When the (001) surface of Co4Ni intermetallic [Immm, orthorhombic] (12.2 Å thick film) is calculated with GAM (remark: doubtful: it includes the strain energy of another functional's geometry), the E_surf is 2.77 J/m2. We ran optB88-vdW on the (010) surface of lithium aluminum selenide (LiAlSe2) [Pna21, orthorhombic] (16.5 Å thick film) and found that its electron affinity χ is 3.08 eV. We ran PBEsol+DMFT on a neutral H interstitial in IrNi2Ge [P4/mmm] (32-atom cell) and found that its largest persistent d-electron local moment in the paramagnet is 0.145 μ_B and its largest instantaneous d-shell magnetic moment is 1.025 μ_B. When the (100) surface of TiPt3 intermetallic [I4/mmm, tetragonal] (7.8 Å thick film) is calculated with MEAM (force field), the E_surf is 2.83 J/m2. When tantalum vanadium selenide (TaVSe5) [Pmn21, orthorhombic] is calculated with r²SCAN+D3(BJ), the electron effective mass is 0.97 m0. When an indium-for-silicon substitution (8-fold site) in scandium platinum aluminum silicide (Sc2Pt4AlSi3) [P-4m2, tetragonal] (substitution level 1/12) is calculated with r²SCAN, the length of lattice vector a is 3.943 Å, the c-axis length is 10.68 Å, the mean dopant-site bond length (CN = 8) is 2.757 Å and the atomic volume change ΔΩ/Ω0 is 1.391 %. When Nb2Fe3Al intermetallic [P63/mmc, hexagonal] is calculated with PBEsol+DMFT, the largest persistent d-electron local moment in the paramagnet is 1.102 μ_B, the largest instantaneous d-shell magnetic moment is 2.047 μ_B and the effective mass enhancement is 2.572. When Cs2OsO2F4 [C2/m] is calculated with HSE06, the ΔEf is -2.09 eV/atom. We ran r²SCAN on a neutral zirconium vacancy in ZrCoNiZn intermetallic [F-43m, cubic] (pure-element reservoirs, 32-atom supercell) (remark: doubtful: it includes the strain energy of another functional's geometry) and found that its formation energy is 3.09 eV. When a hafnium-for-niobium substitution in strontium niobium nitride (Sr2NbN3) [C2/c, monoclinic] (substitution level 1/4) is calculated with r²SCAN, the theoretical largest energy gap near the Fermi level is 2.253 eV and the theoretical ε(lowest unoccupied) − ε(highest occupied) is 0.272 eV. When the (11-20) surface of cesium rubidium lanthanum oxide (CsRbLa2O4) [P-6m2, hexagonal] (5.6 Å thick film) is calculated with HSE06, the electron affinity χ is 0.82 eV. When the CoAsS (010) surface [Pmn21, orthorhombic] (13.6 Å thick film) is calculated with HISS (remark: doubtful: this k-mesh is coarse for a metal), the electron work function is 4.84 eV. When a neutral nickel vacancy (next to 4 Fe and 8 Pd) in MnFe2Pd4Ni5 intermetallic [P4mm, tetragonal] (periodic cell with 48 atoms) is calculated with r²SCAN, the density of electronic states g(E) within roughly 0.4 eV on either side of the Fermi level is 0.580 states/eV per atom, the spin polarisation near the Fermi level is -49.64 %, the total spin moment per cell is 61.29 μ_B and the highest spin magnetic moment among all atomic sites is 3.906 μ_B. We ran HISS+SOC on the (11-20) surface of In4AlN3P2 [R3m] (7.3 Å film) (remark: doubtful: this k-mesh is coarse for a metal) and found that its electron affinity χ is 4.06 eV. We ran r²SCAN on Ge substituting for In in Li2InAlSe4 [I-42m] (1 in 4) and found that its length of lattice vector a is 5.681 Å, its c-axis length is 12.06 Å, its mean dopant-site bond length (CN = 4) is 2.554 Å and its atomic volume change ΔΩ/Ω0 is -0.459 %. We ran HSE06+D3(BJ) on a 2D sheet of calcium mercury bromide (Ca2HgBr6) [C2/m, monoclinic] (1-layer slab) and found that its theoretical smallest direct gap is 3.513 eV and its harmonic mean of the directional hole effective masses is 1.026 m0. We ran PBEsol on Sc8As3SeS4 [R-3m, rhombohedral] and found that its density of electronic states g(E) within roughly 0.4 eV on either side of the Fermi level is 0.407 states/eV per atom. We ran sX-LDA on the (11-20) surface of lanthanum lutetium scandium oxide (La2LuScO6) [P3m1, trigonal] (7.4 Å thick film) and found that its theoretical energy gap is 4.00 eV. We ran r²SCAN-L on RhPt4Al5 intermetallic [P4/m, tetragonal] (remark: doubtful: it includes the strain energy of another functional's geometry) and found that its ΔEf is -0.92 eV/atom. We ran rev-vdW-DF2 on the (100) surface of CaAg2SiSe4 [I222] (10.6 Å film) and found that its IP is 5.35 eV. We ran PET-OMat-S (machine-learned potential) on Mg2Cd2AsSe2I [P1, triclinic] and found that its bulk modulus B is 35 GPa. When an iridium-for-rhodium substitution in V6RhPt intermetallic [Pm-3, cubic] (substitution level 1/4) is calculated with PBEsol, the density of electronic states g(E) within roughly 0.4 eV on either side of the Fermi level is 1.087 states/eV per atom. We ran HSE06 on CsKO8Cl2 [R-3m, rhombohedral] and found that its bulk modulus B is 16 GPa. We ran r²SCAN on AgGa4Al3 [C2/m] and found that its volume is 17.5 Å^3/atom. When L10 AuCu [P4/mmm, tetragonal] is calculated with r²SCAN (remark: doubtful: the k-mesh, or the interpolation on it, may be too coarse), the length of lattice vector a is 2.871 Å and the c-axis length is 3.531 Å. In experiments on it, a = 2.8, c = 3.67 Å (diffraction). When neutral antisite silicon on the tin sublattice (site 4 of 4) in Si3GeSn2 [P3m1, trigonal] (periodic cell with 36 atoms) is calculated with r²SCAN, the avg. 1NN radial relaxation around the defect (+ outward, − inward) is -0.176 Å and the maximum host-atom displacement is 0.192 Å. When ZrRu2SiGe [I4mm, tetragonal] is calculated with optB88-vdW, the density of electronic states g(E) within roughly 0.4 eV on either side of the Fermi level is 0.458 states/eV per atom. We ran r²SCAN on MnFe2Cd [P4/mmm] and found that its density of electronic states g(E) within roughly 0.4 eV on either side of the Fermi level is 0.746 states/eV per atom, its spin polarisation near the Fermi level is -60.74 % and its highest spin magnetic moment among all atomic sites is 3.783 μ_B. We ran PBEsol on Au5Zn2Al2 intermetallic [C2/m, monoclinic] and found that its ΔEf is -0.27 eV/atom. We ran LDA on a neutral sulfur vacancy (next to 6 Y) in yttrium scandium sulfide (Y4ScS5) [I4/mmm, tetragonal] (periodic cell with 50 atoms) and found that its density of electronic states g(E) within roughly 0.4 eV on either side of the Fermi level is 0.487 states/eV per atom. When the (100) surface of CaAu2In2 intermetallic [I4/mmm, tetragonal] (8.6 Å thick film) is calculated with rMS-RPBEl, the density of electronic states g(E) within roughly 0.2 eV on either side of the Fermi level is 0.592 states/eV per atom. We ran LDA on yttrium molybdenum tungsten sulfide (Y5MoWS12) [C2, monoclinic] (remark: doubtful: a missing or small moment may come from starting with too little spin, or none) and found that its density of electronic states g(E) within roughly 0.4 eV on either side of the Fermi level is 0.284 states/eV per atom.